DFT results

- CaO (No. 216): r2SCAN meta-GGA mean atomic volume 17.7 Å^3/atom; vs experiment: CaO (Fm-3m): volume 13.92 Å³/atom (298 K, diffraction)
- Rh₆YB₄ (No. 187): r2SCAN meta-GGA mean atomic volume 11.9 Å^3/atom
- Be₂W₃ (No. 127): r2SCAN meta-GGA mean atomic volume 12.4 Å^3/atom
- ZnNH (No. 29): rev-vdW-DF2 mean atomic volume 11.0 Å^3/atom
- Pt₅TiSi (No. 123): DFT (PBEsol) mean atomic volume 15.0 Å^3/atom
- SnRb₂GeO₃ (No. 160): HSE06 hybrid DFT mean atomic volume 22.3 Å^3/atom
- ScTlOF₂ (No. 123): r2SCAN meta-GGA mean atomic volume 14.7 Å^3/atom
- Li₃GeS₂Cl (No. 11): r2SCAN meta-GGA mean atomic volume 19.9 Å^3/atom
- LuNiC2 (Amm2): r2SCAN meta-GGA mean atomic volume 11.4 Å^3/atom
- TiHgCs₂Cl₆ (No. 225): r2SCAN+rVV10 mean atomic volume 32.6 Å^3/atom
- TaSrO₃F (No. 36): r2SCAN meta-GGA mean atomic volume 13.9 Å^3/atom
- Bi2TeO4Br2 (Imm2): r2SCAN+rVV10 mean atomic volume 18.4 Å^3/atom
- NaMgN (P4/nmm): optB86b-vdW mean atomic volume 13.8 Å^3/atom
- Pb₂OF₂ (No. 137): r2SCAN meta-GGA mean atomic volume 19.2 Å^3/atom; vs experiment: volume 19.02 Å³/atom (diffraction)
- RbI₃ (No. 62): r2SCAN+rVV10 mean atomic volume 42.8 Å^3/atom
- Tl₂Pt (No. 225): r2SCAN meta-GGA mean atomic volume 24.6 Å^3/atom; vs experiment: Tl2Pt (I4/mcm): volume 21.58 Å³/atom (diffraction)
- NiLiO₂ (No. 12): r2SCAN meta-GGA mean atomic volume 8.3 Å^3/atom
- ZnMgAsF (No. 63): r2SCAN+rVV10 mean atomic volume 17.9 Å^3/atom
- tetragonal Na₃PS₄ (No. 114): r2SCAN+rVV10 mean atomic volume 20.8 Å^3/atom; vs experiment: volume 21.44 Å³/atom (300 K, diffraction)
- Ag₂Ba₃Ge₂Te (No. 166): r2SCAN meta-GGA mean atomic volume 31.5 Å^3/atom
- Ge₂Sb₂Te₅ (No. 166): r2SCAN+D4 mean atomic volume 30.3 Å^3/atom
- Zr4CN3 (P4/mmm): r2SCAN meta-GGA mean atomic volume 12.3 Å^3/atom
- AlNi₂Hf₂Sb (No. 160): r2SCAN meta-GGA mean atomic volume 17.9 Å^3/atom
- PtCaH₅ (No. 71): r2SCAN meta-GGA mean atomic volume 9.5 Å^3/atom